| crystal | space group | case | expt. | theory | remark | result |
|---|---|---|---|---|---|---|
| Mo$_2$CrMn$_3$ | R$\bar{3}$m | - | - | r2SCAN | without LO-TO splitting | maximum zone-center phonon frequency (no LO-TO splitting) 334 cm^-1 |
| SrNiF6 | R-3m | -4.5% biaxial strain in the (11-20) plane, other dimensions held | - | MACE-MPA-0+D3(BJ) (machine-learned potential) | - | strain energy 24.48 meV atom⁻¹; mean biaxial stress (tension positive) -7.519 GPa |
| K$_2$CdO$_2$ | I4/mmm | - | K2CdO2 (Pbcn): volume 19.20 Å³/atom (diffraction) | r2SCAN | - | V/N 21.3 Å3/atom |
| BeZn$_2$Se$_3$ | Imm2 | fixed BeZn$_2$S$_3$ cell | - | HISS+SOC | - | calculated minimum direct band gap 3.874 eV |